Computed values

| Crystal | Symmetry | System | experiment | Method | Remark | Result |
|---|---|---|---|---|---|---|
| SnSi6C7 | R3m, rhombohedral | (0001) in-plane biaxial strain of +2%, no out-of-plane cell relaxation | - | PBEsol | - | harmonic average of the effective mass of holes over crystal directions 0.619 m₀; total energy per atom referenced to zero strain 14.20 meV/atom; average in-plane stress (tensile positive) 9.902 GPa |
| VSSe | - | sheet, +0.5% biaxial strain in its plane | - | PBE | - | average nearest-neighbor distance ⟨dNN⟩ 2.420 Å; vertical distance between the top and bottom atoms 3.085 Å; minimum first-shell coordination distance d_min of V 2.371 Å; longest center-to-vertex distance in the V coordination polyhedron 2.517 Å |
| NbTiSi4 | F222, orthorhombic | - | - | PET-OMat-S (machine-learned potential) | without LO-TO splitting | maximum zone-center phonon frequency (no LO-TO splitting) 416 cm⁻¹ |
| Sn3SSe5 | - | 2D sheet, +1% in-plane biaxial strain | - | r2SCAN | - | average nearest-neighbor distance ⟨dNN⟩ 2.680 Å; vertical distance between the top and bottom atoms 3.164 Å; minimum first-shell coordination distance d_min of Sn 2.598 Å; longest center-to-vertex distance in the Sn coordination polyhedron 2.742 Å |
| Cd4HgTe5 | Imm2 | - | - | PBE | - | formation energy per atom -0.41 eV/atom |
| cubic ZrO2 | - | under 9 GPa pressure | ZrO2 (Fm-3m) at ambient pressure: volume 10.99 Å³/atom (diffraction) | MACE-MPA-0 (machine-learned potential) | - | average volume per atom 11.0 A^3/atom |
| YPt2 | Fd-3m | - | volume 18.22 Å³/atom (diffraction) | PET-MAD-S 1.6 (machine-learned potential) | - | average volume per atom 18.6 A^3/atom |
| Mn3SnC | R-3m, rhombohedral | - | - | PBE | - | average volume per atom 12.1 A^3/atom |
| ordered Sc0.5In0.5N | P4/mmm, tetragonal | - | - | PBEsol | doubtful | static k value 61.0 |
| NbW2CN2 | P3m1 | - | - | PET-OMat-S (machine-learned potential) | - | average volume per atom 12.8 A^3/atom |
| KAl2Ga | F-43m, cubic | - | - | r2SCAN | - | average volume per atom 21.9 A^3/atom |
| WReS4 | P-6m2, hexagonal | - | - | PW91 | - | net magnetic moment μ 0.09 μB/atom |
| LiNa2CuSe2 | P-6m2, hexagonal | - | - | r²SCAN+D3(BJ)-ATM | - | average volume per atom 19.3 A^3/atom |
| Hf6S10TeSe | - | 2D sheet, +1% in-plane biaxial strain | - | PBE | - | CBM depth below vacuum 4.97 eV |
| C2Si3 | C2/m, monoclinic | - | - | r2SCAN | - | formation energy per atom 0.32 eV/atom |
| GaN | - | (10-10) in-plane biaxial strain of +2.4%, no out-of-plane cell relaxation | - | GFN1-xTB (tight binding) | - | total energy per atom referenced to zero strain 10.38 meV/atom; average in-plane stress (tensile positive) 5.029 GPa |
| CuAlSe2 | Amm2, orthorhombic | (001) biaxial strain, ε = +1% | - | LDA | - | electronic density of states near the Fermi level (within about 0.2 eV) 0.211 states/eV per atom; average band velocity magnitude at EF 8.278 10⁵ m/s |
| hexagonal CdSe | - | - | shear modulus 15.3 GPa, Young's modulus 50 GPa, C11 70.46 GPa (hexagonal, single crystal, 298 K), C12 45.2 GPa, C13 38.9 GPa (hexagonal, single crystal, 298 K) | RPBE | - | G_VRH 14.78 GPa; VRH Young's modulus 39.44 GPa; elastic modulus C11 60.77 GPa; elastic modulus C12 32.28 GPa; elastic modulus C13 25.84 GPa |
| Cu3PdN | Pm-3m | - | - | LDA | - | electronic density of states near the Fermi level (within about 0.2 eV) 0.091 states/eV per atom |
| W2O3S3 | Cmm2, orthorhombic | +1% uniaxial strain parallel to [010] | - | PBE+D3(BJ) | doubtful | unit-cell parameter a 7.223 Å; c-axis length 5.338 Å; minimum first-shell coordination distance d_min of W 1.710 Å; avg. transverse strain εT -1.241 % |
| PdAuAg6 | P4/mmm | -1% uniaxial strain along [001] | - | SevenNet-0 (machine-learned potential) | - | average volume per atom 17.7 A^3/atom |
| In2AlAs3 | Imm2, orthorhombic | - | - | HSE06@PBE | - | theoretical bandgap 1.03 eV |
| MnO | R-3m, rhombohedral | +2% uniaxial strain parallel to [11-20] | unstrained MnO (AF rB1 (rhombohedrally distorted B1), R-3m): ordered moment 4.45 μB (for Mn) | PBE | - | harmonic average of the effective mass of holes over crystal directions 0.752 m₀; largest atomic spin magnetic moment 4.629 μ_B |
| GeBiInTe4 | - | 2D sheet | - | PET-OMat-S (machine-learned potential) | - | minimum optical phonon frequency ω_min at the Γ point (imaginary modes negative) -40.43 cm⁻¹ |
| FeCo2NiB2 | Cm | - | - | PBEsol | - | electronic density of states near the Fermi level (within about 0.2 eV) 1.059 states/eV per atom; spin polarization near the Fermi level -45.49 %; largest atomic spin magnetic moment 1.864 μ_B |
| FeGaAlO4 | Imma | - | - | PBE+U | - | unit-cell parameter a 5.794 Å; cell parameter along the b axis 5.998 Å; c-axis length 8.381 Å |
| RuCu3 | Fm-3m, cubic | - | - | PET-OMat-S (machine-learned potential) | without LO-TO splitting | maximum zone-center phonon frequency (no LO-TO splitting) 218 cm⁻¹ |
| AuCu3 | R-3m, rhombohedral | - | AuCu3 (Fm-3m): band gap 0 eV (a metal, no gap) | WC | - | theoretical bandgap 0.00 eV |
| W5Mo2 | I4/mmm, tetragonal | (001) in-plane biaxial strain of +2.4%, no out-of-plane cell relaxation | - | PET-MAD-S 1.6 (machine-learned potential) | - | total energy per atom referenced to zero strain 29.24 meV/atom; average in-plane stress (tensile positive) 11.86 GPa |
| AuAgPdSn | P3m1, trigonal | - | - | SevenNet-l3i5 (machine-learned potential) | - | average volume per atom 21.6 A^3/atom |
| TiMoCoNi | F-43m, cubic | - | - | PET-OMat-S (machine-learned potential) | without LO-TO splitting | maximum zone-center phonon frequency (no LO-TO splitting) 234 cm⁻¹ |
| Al8C4S3O | R3m, rhombohedral | (0001) biaxial strain, ε = +1% | - | HSE06@PBE | - | theoretical Eg (direct) 1.279 eV |